{"formula": "tetragonal MnSn2", "sg": "P4/mmm", "xc": "r2SCAN", "remark": "not the ground state", "density of states within about 0.2 eV of the Fermi level [states/eV per atom]": 0.494, "mean Fermi velocity [10⁵ m/s]": 7.528, "spin polarisation near the Fermi level [%]": -15.28, "largest spin moment on one atom [μB]": 3.994, "measured": "MnSn2 (I4/mcm): ordered moment 2.33 μB (for Mn)"}
{"formula": "orthorhombic ZrMoSi", "sg": "Fmmm", "xc": "r2SCAN+SOC", "formation energy [eV/atom]": -0.53}
{"formula": "monoclinic TaWSe3S", "sg": "Pm", "xc": "HSE06+D3(BJ)", "volume [Å³/atom]": 18.9}
{"formula": "2H-WSe2", "sg": "P63/mmc", "case": "+4.5% shear strain between [1-100] and [11-20]", "xc": "GFN1-xTB (tight binding)", "energy relative to the unstrained cell [meV/atom]": 9.436, "shear stress [GPa]": 3.558}
{"formula": "monoclinic Ta6C5", "sg": "C2/m", "case": "-2% biaxial strain in the (001) plane", "xc": "r2SCAN", "lowest optical phonon at the zone centre (negative if imaginary) [cm⁻¹]": 121.8}
{"formula": "rhombohedral ZrCoSi2", "sg": "R-3m", "xc": "HSE06", "density of states within about 0.2 eV of the Fermi level [states/eV per atom]": 0.411, "mean Fermi velocity [10⁵ m/s]": 5.610, "shear modulus (Hill average) [GPa]": 100.9, "Young's modulus (Hill average) [GPa]": 255.0, "elastic constant C11 [GPa]": 356.0, "elastic constant C12 [GPa]": 135.2}
{"formula": "monoclinic RhTeS2", "sg": "C2/m", "case": "+1.6% biaxial strain in the (001) plane", "xc": "r2SCAN", "longest distance from Rh to its first shell of neighbours [Å]": 2.392, "strain normal to the (001) plane [%]": -0.739}
{"formula": "trigonal In5GaSb6", "sg": "P31m", "xc": "r2SCAN", "volume [Å³/atom]": 34.1}
{"formula": "CaRh3SnGe", "sg": "P-6m2", "xc": "r2SCAN+D3(BJ)+SOC", "volume [Å³/atom]": 18.2}
{"formula": "monoclinic Ti2Au3", "sg": "C2/m", "xc": "r2SCAN", "density of states within about 0.2 eV of the Fermi level [states/eV per atom]": 0.733, "spin polarisation near the Fermi level [%]": 18.44, "largest spin moment on one atom [μB]": 0.964}
{"formula": "Y3AuNiCuAl3", "sg": "P-6", "xc": "MS2", "calculated band gap [eV]": 0.00}
{"formula": "triclinic Tl2SiSe3", "sg": "P-1", "xc": "PBEsol", "formation energy [eV/atom]": -0.43}
{"formula": "VPd5", "sg": "Cmmm", "xc": "HSE06", "density of states within about 0.2 eV of the Fermi level [states/eV per atom]": 0.449, "spin polarisation near the Fermi level [%]": 34.93, "largest spin moment on one atom [μB]": 1.984}
{"formula": "trigonal MoSiGe", "sg": "P3212", "case": "at 3 GPa", "xc": "HSE06", "volume [Å³/atom]": 13.8}
{"formula": "SrMg2Pd", "sg": "R3m", "xc": "PBEsol", "formation energy [eV/atom]": -0.33}
{"formula": "hexagonal YScCSe", "sg": "P63mc", "xc": "PBEsol", "calculated band gap [eV]": 0.00}